DFT results

Within HSE06, Rb2Li2GeO4 [P-1, triclinic] is found to have a theoretical minimum direct band gap of 5.47 eV.
LiLuTeS [P3m1, trigonal] was studied in HSE06, where its theoretical minimum direct band gap equals 3.58 eV.
Within r2SCAN, KLiSO4 [Pna2_1, orthorhombic] is found to have a bulk modulus of 35 GPa.
Within r2SCAN, the (110) facet of Mg2Ir6B [Fm-3m, cubic] is found to have a specific surface energy of 2.23 J/m2.
SiSe [Cmc2_1, orthorhombic] was studied in AMSET without the carriers' screening of phonons (r2SCAN's bands fitted to HSE06's, with spin-orbit coupling), where its polar optical phonon (POP) fraction of intrinsic hole scattering at 600 K equals 94 %, its AMSET p-type PF_best/PF_worst at 600 K and the optimal doping for the best axis equals 38.7, its peak thermoelectric power factor (PF) for holes along the most favorable axis calculated with AMSET at 600 K equals 22.2 μW/(cm K²), its AMSET-predicted p-type electrical conductivity at a carrier density of 10¹⁹ cm⁻³ and T = 600 K equals 24 S/cm and its AMSET-calculated mobility at 600 K for a hole concentration of 10¹⁹ cm⁻³ equals 15 cm²/(V s).
Rb3YF6 [Fm-3m, cubic] was studied in HSE06, where its theoretical minimum direct band gap equals 7.93 eV.
Within PBE0, m-Li2ZrO3 is found to have a total (electronic + ionic) dielectric constant of 36.1. Experiment gives it a static permittivity of 14.1 (powder, microwave dielectric measurement).
BaBi3 [Pm-3m, cubic] was studied in r2SCAN+rVV10, where its bulk modulus equals 45 GPa.